Calculated properties

Formula; Symmetry; Case; measured; Functional; Remark; Result
AlCo4Mn3; Cmmm, No. 65; (001) plane strained biaxially by +1.5%; -; GAM; -; computed E_g 0.00 eV
NaNbO3; P4mm; +3.6% shear strain between [001] and [110]; -; DFT-LDA; -; "strain energy E_s 2.310 meV/atom; shear component of the stress tensor 1.934 GPa"
W2ZrS4Se2; P-3m1, No. 164; -; -; r²SCAN+rVV10; -; cell volume per atom 20.4 A^3/atom
ordered ZnS0.5Te0.5; R3m, No. 160; -; -; revM06; -; computed smallest valence-to-conduction band gap at the same k-point 2.714 eV
GaZnAu6; Fmmm, No. 69; -; -; GGA-PBEsol; -; "unit-cell edge length a 6.036 Å; b 6.445 Å; unit cell dimension c 13.46 Å; density 16.71 g/cm3; average nearest-neighbor distance 2.732 Å"
SnPb2MgTe3S; Pm, No. 6; -; -; HSE; -; "computed smallest valence-to-conduction band gap at the same k-point 0.915 eV; m_h* (harmonic average over directions) 0.168 mₑ"
In2Bi6N; Fm-3m, No. 225; -; -; MACE-MPA-0 (machine-learned potential); without LO-TO splitting; top zone-centre optical mode 99 cm^-1
C7H3F2N; P21/m, No. 11; -; volume = 11.80 Å³/atom (172 K, diffraction); HSE06+D3(BJ); -; cell volume per atom 11.7 A^3/atom
C9H5N; P-1, No. 2; -; -; PBEsol+D3(BJ); doubtful: it includes the strain energy of another functional's geometry; enthalpy of formation 0.34 eV/atom
TiSn4S4Se6; P3m1, No. 156; -; -; DFT-LDA; doubtful: the gap is so narrow that the bands may be inverted; m_h* (harmonic average over directions) 0.151 mₑ
Cr2Ti2C3; R-3m, No. 166; -; -; GGA-PBEsol; -; enthalpy of formation -0.29 eV/atom
RuCo2TiSi5; P3m1, No. 156; -; -; MS-PBEl; doubtful: it includes the strain energy of another functional's geometry; enthalpy of formation -0.37 eV/atom
CaFr4P2; R-3m, No. 166; -; -; GGA-PBEsol; -; "density of states within about 0.2 eV of the Fermi energy 0.795 states/eV per atom; G_VRH 3.89 GPa; Young's modulus (Voigt–Reuss–Hill average) 10.50 GPa; elastic modulus C11 17.78 GPa; elastic modulus C12 7.22 GPa; elastic modulus C13 6.96 GPa"
beta-GaCo; -; -; volume = 11.98 Å³/atom (diffraction); HSE; -; cell volume per atom 11.4 A^3/atom
CoFe4Ta5; P4/mmm, No. 123; -; -; GGA-PBEsol; -; cell volume per atom 13.9 A^3/atom
SnCa2O4; Pnma, No. 62; -; -; r²SCAN; -; "density 3.981 g/cm3; average nearest-neighbor distance 2.067 Å; unit-cell edge length a 11.56 Å; b 6.822 Å; unit cell dimension c 5.560 Å; avg. NN distance at the Sn site (4 neighbors) 1.971 Å"